orthorhombic Y6Ni3Rh3Bi4Sb2 (space group Pmm2) was studied in r²SCAN, where its calculated density equals 8.41 g/cm³, its energy relative to the most stable decomposition products equals 23 meV/atom, its cohesive energy equals 4.71 eV/atom and its N(EF) equals 0.73 per eV per atom. A (120)-oriented surface of triclinic Hf6Ge11 (space group P1) was studied in r²SCAN, where its surface energy equals 1.27 J/m^2. Within r²SCAN for the defects, against the other code's G0W0 band edges, monoclinic InGaO3 (space group C2/m) is found to have a p-type doping limit above the G0W0 VBM of 1.37 eV and an n-type Fermi-level limit below the G₀W₀ conduction band edge of -1.80 eV. Within HSE06+D3, β-TeO2 (space group Pbca) is found to have a calculated VBM–CBM gap of 3.34 eV. When TeO2 (Pbca) is measured, the optical gap is 3.7 eV (optical absorption). Mn3Pt7Au2 (space group C2221) was studied in r²SCAN, where its calculated density equals 17.31 g/cm³, its energy relative to the most stable decomposition products equals 44 meV/atom, its cohesive energy equals 5.12 eV/atom and its N(EF) equals 0.59 per eV per atom. Within r²SCAN, Ba8Bi4Sc3GaO24 (space group Pm-3m) is found to have a formation energy per atom of -2.55 eV/atom. monoclinic BaSnS2 (space group P2_1/c) was studied in HSE06+D3, where its calculated VBM–CBM gap equals 2.09 eV. Experiment gives it a band gap of 2.4 eV (monoclinic). Within r²SCAN, a (010)-oriented surface of orthorhombic ordered BeSe0.25S0.75 (space group Pmn2_1) is found to have an ionization potential (IP) of 6.41 eV. Within a fit to the RPA's screening (on r²SCAN's bands), trigonal YCuSe2 (space group P3m1) is found to have a screening wavenumber of 1.26 Å⁻¹. Within r²SCAN, rhombohedral Zr15MoO6N18 (space group R3) is found to have a formation energy per atom of -2.13 eV/atom. Sr2GaS3 (space group C2/m) was studied in r²SCAN+rVV10, where its formation energy per atom equals -1.85 eV/atom. rhombohedral RhPt2Cu (space group R-3m) was studied in r²SCAN, where its modulus of rigidity equals 90 GPa and its elastic modulus equals 241 GPa. triclinic Li8Sr3Ca3Si4N12 (space group P1) was studied in HSE, where its calculated VBM–CBM gap equals 3.88 eV. Within r²SCAN+rVV10, orthorhombic SrMgTe2 (space group Pnma) is found to have a calculated density of 4.71 g/cm³, an energy relative to the most stable decomposition products of 76 meV/atom and a cohesive energy of 3.65 eV/atom. Within r²SCAN+rVV10, the (100) surface of La12W4O25Cl10 (space group P1) is found to have a surface energy of 0.65 J/m^2. Within r²SCAN, tetragonal Rb2Ba4Ti2O9 (space group I4/m) is found to have a total magnetic moment per atom of 0.00 μB per atom. rhombohedral Y6ZrN6F2 (space group R-3m) was studied in r²SCAN+rVV10, where its bulk modulus B0 equals 145 GPa. Within r²SCAN+rVV10, RbSn2As2 (space group R-3m) is found to have an atomic volume of 29.1 Å³ per atom. Within HSE06, as a correction to r²SCAN+rVV10, a (11-20)-oriented surface of rhombohedral CsGeBr3 (against: TiO2) (remark: about 0.3 eV less on a face of like energy) is found to have an IP_HSE06 of 5.05 eV and a HSE06 electron affinity of 3.65 eV. Pt14CuGe (space group R3m) was studied in GGA-PBEsol, where its modulus of rigidity equals 63 GPa and its elastic modulus equals 175 GPa. orthorhombic TaNi5BiSe (space group Cmmm) was studied in r²SCAN+rVV10, where its total magnetic moment per atom equals 0.00 μB per atom. Pb8Ti15MoO40 (space group Cm) was studied in r²SCANh (remark: with spin-orbit coupling), where its energy relative to the most stable decomposition products equals 65 meV/atom. Within r²SCAN, orthorhombic RbHfAsS (space group Pmmn) is found to have a calculated density of 5.03 g/cm³, a cohesive energy of 4.56 eV/atom and a N(EF) of 0.005 per eV per atom. pyrite-type SnO2 was studied in a fit to the RPA's screening (on r²SCAN's bands), where its screening wavenumber equals 1.47 Å⁻¹.